- wurtzite AlN (P63mc), -2.25% biaxial strain in the (11-20) plane: revTPSS atomic volume 10.2 Å^3/atom [observed: unstrained AlN (P63mc): volume 10.43 Å³/atom (diffraction)]
- BiSbTe2S (P2/m): DFT-LDA atomic volume 29.0 Å^3/atom
- MgCdSn2P2As2 (P1), +1.5% uniaxial strain along [100]: DFT (PBEsol) atomic volume 26.4 Å^3/atom
- GaAl2BP4 (Pm): DFT (PBEsol) atomic volume 17.9 Å^3/atom
- Mg2ZnO3 (Immm), at a pressure of 4 GPa: optB88-vdW atomic volume 9.6 Å^3/atom
- Cu2HgSnSSe3 (Cm): r2SCAN meta-GGA atomic volume 23.8 Å^3/atom
- Li4IClBr2 (I-4): DFT (PBEsol) atomic volume 25.0 Å^3/atom
- ScPdAg (P6_3/mmc): DFT (PBEsol) atomic volume 17.2 Å^3/atom
- Y2RuNiZn (Imm2), -1% equibiaxial strain in (001): MACE-MPA-0 (machine-learned potential) atomic volume 19.4 Å^3/atom
- Si2CGe (P-4m2), at a pressure of 7.5 GPa: r2SCAN+D3(BJ)-ATM atomic volume 14.1 Å^3/atom
- Cd2MgS2Te (I-4m2): r2SCAN meta-GGA atomic volume 27.3 Å^3/atom
- GaAl2As2Bi (Cm): SCAN atomic volume 25.5 Å^3/atom
- CuPbAsO4 (P-1), -0.75% equibiaxial strain in (001): r2SCAN meta-GGA atomic volume 15.2 Å^3/atom
- NbWV2Ge2 (P4mm): OFR2 atomic volume 14.7 Å^3/atom
- InGa6P7 (R3m), -1% equibiaxial strain in (0001): r2SCAN+rVV10 atomic volume 20.5 Å^3/atom
- HfSnTe4 (P3m1): DFT-LDA atomic volume 29.3 Å^3/atom
- Ge6SiC (R3m), uniaxially strained by +1% along [0001]: DFT (PBEsol) atomic volume 19.8 Å^3/atom
- CaAl2SiGeO8 (P3): r2SCAN+D3(BJ)-ATM atomic volume 13.1 Å^3/atom
- Mg4SiGeO8 (F-43m): r2SCAN meta-GGA atomic volume 9.7 Å^3/atom
- A15 Cr3Si: PET-OMat-S (machine-learned potential) atomic volume 11.5 Å^3/atom [observed: volume 11.81 Å³/atom (diffraction)]
- Hf2Ge (I4/mcm), uniaxially strained by -0.5% along [110]: HSE06 hybrid DFT atomic volume 19.3 Å^3/atom
- L12 FePd3 (Pm-3m): r2SCAN meta-GGA atomic volume 14.4 Å^3/atom
- V6PdSi (Pm-3): r2SCAN meta-GGA atomic volume 13.3 Å^3/atom
- MoRu2Si (P4/mmm): PET-OMat-S (machine-learned potential) atomic volume 13.7 Å^3/atom